Calculated properties

Task: estimate the MACE-MPA-0 (machine-learned potential) result for CoIrRu [P3m1, no. 156].
Answer: volume per atom 13.3 Å3/atom

Task: estimate the PET-OMat-S (machine-learned potential) result for Sc2InBN4 [Cm, no. 8].
Answer: volume per atom 14.2 Å3/atom

Task: estimate the PBE result for ordered BiSb0.5As1.5 [Cm, no. 8].
Answer: volume per atom 28.7 Å3/atom

Q: What does PBEsol give for PdNa2As2 [Cmcm, no. 63]?
A: The volume per atom is 22.3 Å3/atom.

Task: estimate the PW91 result for CuLaSbO [P4/nmm, no. 129] (remark: doubtful: it relaxed to a cell whose proportions differ from the given one's by over 8%).
Answer: volume per atom 20.8 Å3/atom

Task: estimate the PBE result for bcc Zr.
Answer: volume per atom 22.8 Å3/atom
Experiment gives Zr (Im-3m) a volume of 23.72 Å³/atom (diffraction).

Task: estimate the PBE+D3(BJ) result for CuSnO2 [P4mm, no. 99].
Answer: volume per atom 15.1 Å3/atom

Q: What does PBE+D3(BJ) give for ordered PtSe0.25S1.75 [P3m1, no. 156] (remark: doubtful: it relaxed to a cell whose proportions differ from the given one's by over 8%)?
A: The volume per atom is 17.6 Å3/atom.

Task: estimate the PBE result for ordered InAs0.5Sb0.5 [R-3m, no. 166].
Answer: volume per atom 26.4 Å3/atom

Task: estimate the MACE-MPA-0 (machine-learned potential) result for AlTaO4 [C2/m].
Answer: volume per atom 12.2 Å3/atom
Measurements on it find a volume of 11.73 Å³/atom (diffraction).

Task: estimate the MACE-MPA-0 (machine-learned potential) result for LuBiV2O8 [I-4].
Answer: volume per atom 12.5 Å3/atom

Task: estimate the MACE-MPA-0 (machine-learned potential) result for ordered WGe0.5Si1.5 [P4mm, no. 99].
Answer: volume per atom 13.9 Å3/atom

Task: estimate the PBEsol result for Ruddlesden-Popper PbBa2O4 [I4/mmm, no. 139].
Answer: volume per atom 17.5 Å3/atom
Experimentally, it has a volume of 17.44 Å³/atom (diffraction).

Task: estimate the PBE result for Zn3Ni4La2Ge3 [P6/mmm, no. 191].
Answer: volume per atom 17.1 Å3/atom

Task: estimate the r²SCAN+rVV10 result for AlBN2 [Amm2].
Answer: volume per atom 10.5 Å3/atom

Task: estimate the PBEsol result for FeCo3Ni4B4 [Amm2].
Answer: volume per atom 8.5 Å3/atom

Q: What does EAM (force field) give for PbMg [C2/m, no. 12]?
A: The volume per atom is 25.9 Å3/atom.

Q: What does MEAM (force field) give for Mn [P4_132, no. 213]?
A: The volume per atom is 12.6 Å3/atom.
In the lab, Mn (I-43m) shows a volume of 12.20 Å³/atom (diffraction).

Task: estimate the PBE result for Ba2Sr2HfZr3O12 [P-1].
Answer: volume per atom 14.6 Å3/atom

Task: estimate the LAK result for rutile MgF2.
Answer: volume per atom 10.7 Å3/atom
Experiment gives MgF2 (P42/mnm) a volume of 10.88 Å³/atom (diffraction).

Q: What does EAM (force field) give for NiPdCoFe3 [Amm2, no. 38]?
A: The volume per atom is 12.1 Å3/atom.

Q: What does MACE-MPA-0 (machine-learned potential) give for wurtzite ZnO?
A: The volume per atom is 12.4 Å3/atom.
As measured, it has a volume of 11.90 Å³/atom (293 K, diffraction).

Task: estimate the LDA result for ZnI2 [P4_2/nmc, no. 137].
Answer: volume per atom 33.2 Å3/atom

Q: What does PBEsol give for trigonal Cs3Sb2Br9 [P-3m1, no. 164]?
A: The volume per atom is 36.8 Å3/atom.
Experimentally, it has a volume of 37.80 Å³/atom (diffraction).

Q: What does MEAM (force field) give for Ti [Fm-3m, no. 225]?
A: The volume per atom is 17.6 Å3/atom.
In the lab, Ti (P63/mmc) shows a volume of 17.64 Å³/atom (diffraction).

Q: What does PBE give for Al5Cu2Ni3 [P4/mmm, no. 123]?
A: The volume per atom is 12.6 Å3/atom.

Q: What does SevenNet-l3i5 (machine-learned potential) give for rhombohedral NbKO3?
A: The volume per atom is 13.7 Å3/atom.
Measurements on NbKO3 (P4mm) find a volume of 12.98 Å³/atom (diffraction).

Task: estimate the MACE-MPA-0 (machine-learned potential) result for Li2CS3 [C2/c, no. 15] (remark: doubtful: it relaxed to a cell whose proportions differ from the given one's by over 8%).
Answer: volume per atom 20.4 Å3/atom

Task: estimate the MACE-MPA-0 (machine-learned potential) result for AlGa2InO6 [R3, no. 146].
Answer: volume per atom 10.4 Å3/atom

Task: estimate the LDA result for AlIn2As3 [Cm, no. 8].
Answer: volume per atom 25.8 Å3/atom

Q: What does PBEsol give for Mo2W2Nb [Fmmm, no. 69]?
A: The volume per atom is 15.8 Å3/atom.

Task: estimate the PET-OMat-S (machine-learned potential) result for α-Sn.
Answer: volume per atom 36.8 Å3/atom
As measured, it has a volume of 34.19 Å³/atom (diffraction).